When Cs2PtCl6 (Fm-3m) is measured, the refractive index is 1.757 (on a powder). PBE predicts that cesium hexachloroplatinate in Fm-3m, no. 225 (+1.5% uniaxial deformation along [001]) has a wavenumber of the lowest-lying optical phonon at the Brillouin zone centre (negative if imaginary) of 40.19 cm⁻¹, an orientationally averaged electronic relative permittivity ε_r,∞ of 2.904, a mean long-wavelength refractive index of 1.704 and a birefringence Δn (n_e − n_o) of 0.000.

In experiments on Mo2Se3Te (alloy, P63/mmc), the optical gap is 1.42 eV (1 layer, photoluminescence peak). PBEsol gives Mo2Se3Te in P3m1, no. 156 (-0.75% uniaxial deformation along [0001]) a calculated E_g (direct) of 1.102 eV.

PBEsol predicts that SnGe2SiO8 in Cmmm (-1.5% uniaxial strain along [100], other dimensions held) has a total (electronic + ionic) dielectric constant of 14.6.

PBE predicts that In4P3Sb in Amm2, no. 38 (+1.2% uniaxial deformation along [010]) has a longest P–X distance (X = first-shell neighbor) of 2.672 angstrom and a mean transverse strain ε_trans of -0.323 %.

In the lab, FePt (P4/mmm) shows an ordered moment of 2.8 μB (for Fe, by neutron diffraction, on a bulk sample). PBEsol gives L10 iron platinum in P4/mmm, no. 123 an average DOS within approximately ±0.2 eV of the Fermi level of 0.647 states/eV per atom, an avg. Fermi velocity v_F of 5.147 10⁵ m/s, a spin polarization ratio near the Fermi energy of -34.87 % and a maximum atom-resolved spin moment of 2.855 μB.

LDA gives ZrTiS4 in P-4m2, no. 115 (under 12 GPa) a unit-cell edge length a of 4.126 angstrom, a unit cell dimension c of 5.924 angstrom, a D_calc of 4.402 g/cm^3, an average nearest-neighbor distance ⟨d_NN⟩ of 2.410 angstrom, a minimum distance from Ti to its nearest neighbors of 2.371 angstrom and a longest Ti–X distance (X = first-shell neighbor) of 2.371 angstrom.

MACE-MPA-0 (machine-learned potential) gives HfW2MoN4 in P-3m1, no. 164 a V/N of 10.6 Å^3/atom.

PW91 predicts that BaPb3Al2Nb2O12 in I4mm has a calculated band gap E_g of 1.03 eV.

MACE-MPA-0 (machine-learned potential) predicts that Al2PbSnO6 in P4/mmm, no. 123 has a wavenumber of the lowest-lying optical phonon at the Brillouin zone centre (negative if imaginary) of -293.3 cm⁻¹.

PBEsol gives tungsten digermanide in I4/mmm, no. 139 (remark: without LO-TO splitting) a highest optical phonon frequency at Γ of 269 cm⁻¹.

SevenNet-l3i5 (machine-learned potential) gives Sn2Ge5Si in P3m1, no. 156 (-2.4% equibiaxial strain in (0001)) a ΔE vs. the undeformed cell of 8.534 meV per atom and an avg. in-plane stress (+ = tension) of -2.251 GPa.

PBEsol gives BaCrO2 in P4/mmm, no. 123 (-2% equibiaxial strain in (001)) a maximum atom-resolved spin moment of 2.816 μB.

When BN (hexagonal (h-BN), P63/mmc) is measured, the smallest direct gap is 6.45 eV (film, doped, 300 K, photocurrent excitation spectroscopy). GW (G0W0 from PBE) gives boron nitride in Fmm2, no. 42 (+0.75% equibiaxial strain in (010)) a calculated E_g (direct) of 6.142 eV.

r2SCAN predicts that Sc3InN4 in Pm-3m, no. 221 has a V/N of 11.7 Å^3/atom.

PET-OMat-S (machine-learned potential) gives Hg5S4Te in I-4m2, no. 119 a wavenumber of the lowest-lying optical phonon at the Brillouin zone centre (negative if imaginary) of 11.86 cm⁻¹.

LDA gives Mg3SSeTe in P3m1 (-1% uniaxial strain along [11-20]) a calculated E_g (direct) of 1.157 eV.

PBEsol predicts that MnNi4Co5 in P3m1 (-1.5% uniaxial strain along [1-100]) has a V/N of 10.3 Å^3/atom.

SevenNet-0 (machine-learned potential) gives NaSb2 in Fd-3m, no. 227 a V/N of 30.4 Å^3/atom.

PBEsol predicts that MgCoO2 in Pmc21, no. 26 has a unit-cell edge length a of 3.237 angstrom, a cell parameter along the b axis of 5.552 angstrom, a unit cell dimension c of 5.144 angstrom, a D_calc of 4.140 g/cm^3, an average nearest-neighbor distance ⟨d_NN⟩ of 1.949 angstrom and a minimum distance from O to its nearest neighbors of 1.944 angstrom.

Experiment gives unstrained Ga2O3 (β, C2/m) a band gap of 4.7 eV. PBE0@PBE predicts that gallium oxide in R-3, no. 148 (-1.2% uniaxial deformation along [0001]) has a calculated band gap E_g of 5.19 eV.

GLLB-SC gives Ga2B2N3As in Pmm2, no. 25 (under 6 GPa) a m_e* of 0.53 m0.

PBE gives PbTiO2Se in P4/mmm, no. 123 a D_calc of 7.213 g/cm^3, an average nearest-neighbor distance ⟨d_NN⟩ of 2.295 angstrom, a unit-cell edge length a of 4.013 angstrom, a unit cell dimension c of 5.232 angstrom and a ⟨d_NN⟩ (Se site, 6-fold coordination) of 2.764 angstrom.

r2SCAN predicts that cesium carbonate in P63/mcm, no. 193 has a harmonic mean of the directional hole effective masses of 2.134 m0.

GFN1-xTB (tight binding) predicts that CuAu-ordered GaAlAs2 has a V/N of 22.8 Å^3/atom.

PBE gives ReW2O9 in P-3m1, no. 164 (-3% uniaxial deformation along [11-20]) a V/N of 13.8 Å^3/atom.

r2SCAN predicts that Pt3SSe3Te2 in P3m1, no. 156 (+1.5% equibiaxial strain in (0001)) (remark: doubtful) has an average DOS within approximately ±0.2 eV of the Fermi level of 0.261 states/eV per atom.

PBEsol predicts that Sr4PtO6 in R-3c (+1% uniaxial strain along [1-100]) (remark: doubtful) has a harmonic mean of the directional hole effective masses of 1.451 m0.

PBEsol predicts that Re3Mn3In2C2 in P-4m2, no. 115 (-1.5% equibiaxial strain in (001)) (remark: not the ground state) has a unit-cell edge length a of 3.970 angstrom, a unit cell dimension c of 8.059 angstrom, a D_calc of 12.77 g/cm^3, an average nearest-neighbor distance ⟨d_NN⟩ of 2.147 angstrom, a minimum distance from Re to its nearest neighbors of 1.987 angstrom and a longest Re–X distance (X = first-shell neighbor) of 2.086 angstrom.

optB88-vdW gives MnCo3PbGa3 in R3, no. 146 a maximum atom-resolved spin moment of 3.063 μB.

Experimentally, GaP (F-43m) has a smallest direct gap of 2.77 eV (298 K, spectroscopic ellipsometry). GW (G0W0 from PBE) gives zinc-blende gallium phosphide in F-43m, no. 216 a calculated E_g (direct) of 2.587 eV.

PBE+D3 predicts that CuAu-ordered Ga2PAs in P-4m2, no. 115 (+0.8% equibiaxial strain in (001)) has a V/N of 22.2 Å^3/atom.

PBEsol gives TiSSe in Cm, no. 8 a unit-cell edge length a of 11.95 angstrom, a cell parameter along the b axis of 6.957 angstrom, a unit cell dimension c of 6.958 angstrom, a D_calc of 4.434 g/cm^3, an average nearest-neighbor distance ⟨d_NN⟩ of 2.429 angstrom and a β (conventional cell) of 124.6 °.